First-principles data

Within hybrid DFT (HSE06), a (100) slab of Ca$_{4}$PbTe$_{5}$ (I4/mmm, no. 139) (t$_{film}$ = 6.7 Å) is found to have a computed lowest direct band-gap energy E$_{dir}$ of 0.631 eV.

HfGeSi$_{2}$O$_{8}$ (Cmm2, no. 35) was studied in HISS, where its computed lowest direct band-gap energy E$_{dir}$ equals 5.761 eV and its harmonic mean of the directional hole effective masses equals 1.637 mₑ.

A (11$\bar{2}$0) slab of InGa$_{3}$N$_{2}$As$_{2}$ (R3m, no. 160) (t$_{film}$ = 9.1 Å) was studied in HSE12s+SOC, where its computed lowest direct band-gap energy E$_{dir}$ equals 0.502 eV.

CaZnP (C2/m, no. 12) was studied in DFT-PBEsol, where its computed lowest direct band-gap energy E$_{dir}$ equals 0.721 eV.

Within rev-vdW-DF2, Hf$_{4}$ZrS$_{10}$ (C2/m, no. 12) is found to have a computed lowest direct band-gap energy E$_{dir}$ of 0.893 eV.

Within DFT (LDA), InGaAl2P4 (I-42m) is found to have a computed lowest direct band-gap energy E$_{dir}$ of 1.634 eV.

Within HSEsol+SOC, a (100) slab of PbO$_{2}$ (Pnma, no. 62) (t$_{film}$ = 12.2 Å) is found to have a computed lowest direct band-gap energy E$_{dir}$ of 0.940 eV.

As measured, bulk YVO4 (zircon, I41/amd) has a band gap of 3.8 eV (single crystal, optical absorption and reflectance). Within DFT-PBEsol, a (101) slab of scheelite-type YVO$_{4}$ (t$_{film}$ = 9.1 Å) is found to have a computed lowest direct band-gap energy E$_{dir}$ of 3.068 eV.

A (110) slab of half-Heusler CaAuBi (t$_{film}$ = 9.7 Å) was studied in r2SCAN+SOC (remark: doubtful: the gap is so narrow that the bands may be crossed or inverted), where its computed lowest direct band-gap energy E$_{dir}$ equals 0.074 eV.

MgCdZnTe$_{3}$ (Imm2, no. 44) was studied in r2SCAN+rVV10, where its computed lowest direct band-gap energy E$_{dir}$ equals 1.805 eV.

CdZn2Te3 (Cmc21) was studied in DFT (LDA), where its computed lowest direct band-gap energy E$_{dir}$ equals 0.792 eV.

Within hybrid DFT (HSE06), a (010) slab of SrLaAuSTe$_{2}$ (Cmcm, no. 63) (t$_{film}$ = 21.6 Å) is found to have a computed lowest direct band-gap energy E$_{dir}$ of 1.349 eV.

In3GaSe4 (Cm) was studied in HSE06+D3(BJ), where its computed lowest direct band-gap energy E$_{dir}$ equals 1.246 eV.

In experiments on bulk AlSb (F-43m), the smallest direct gap is 2.15 eV. A (110) slab of AlSb (P4$_{2}$/mnm, no. 136) (t$_{film}$ = 13.3 Å) was studied in HISS+SOC, where its computed lowest direct band-gap energy E$_{dir}$ equals 1.381 eV.

A (11$\bar{2}$0) slab of LaNiSb (P6$_{3}$/mmc, no. 194) (t$_{film}$ = 6.5 Å) was studied in hybrid DFT (HSE06) (remark: doubtful: the run may have ended in a false, metastable or unconverged electronic or spin state), where its computed lowest direct band-gap energy E$_{dir}$ equals 0.532 eV.

Within HSE06+D3(BJ), WMoS$_{3}$Se (Cm, no. 8) is found to have a computed lowest direct band-gap energy E$_{dir}$ of 1.985 eV.

A (110) slab of Tl$_{4}$InBr$_{5}$ (I4/m, no. 87) (t$_{film}$ = 14.6 Å) was studied in vdW-DF2, where its computed lowest direct band-gap energy E$_{dir}$ equals 2.205 eV.

Within HSEsol, the (10-10) surface of MgSc2SnO6 (P-3m1) (8.7 Å film) is found to have a computed lowest direct band-gap energy E$_{dir}$ of 2.953 eV.

Experiment gives bulk HgS (cinnabar (alpha), P3121) a band gap of 2.1 eV (direct). Within DFT (r2SCAN), a (100) slab of HgS (P4$_{2}$/mnm, no. 136) (t$_{film}$ = 14.3 Å) is found to have a computed lowest direct band-gap energy E$_{dir}$ of 0.544 eV.

A freestanding sheet of Hf$_{3}$SnS$_{8}$ (P2/m, no. 10) (1 layer thick) was studied in HSE06+D3(BJ), where its computed lowest direct band-gap energy E$_{dir}$ equals 2.379 eV and its harmonic mean of the directional hole effective masses equals 0.376 mₑ.

Within HISS, the (11-20) surface of RbGaSbH (P3m1) (4.4 Å film) is found to have a computed lowest direct band-gap energy E$_{dir}$ of 2.014 eV.

The (010) surface of MgAgInSe3 (Cm) (6.4 Å film) was studied in HSE12s, where its computed lowest direct band-gap energy E$_{dir}$ equals 2.313 eV.

Within hybrid DFT (HSE06), a (110) slab of half-Heusler LiGaSi (t$_{film}$ = 22.6 Å) (remark: doubtful: the gap is so narrow that the bands may be crossed or inverted) is found to have a computed lowest direct band-gap energy E$_{dir}$ of 0.397 eV.

A (100) slab of MgZn$_{5}$O$_{6}$ (C2/m, no. 12) (t$_{film}$ = 12.8 Å) was studied in hybrid DFT (HSE06), where its computed lowest direct band-gap energy E$_{dir}$ equals 2.677 eV.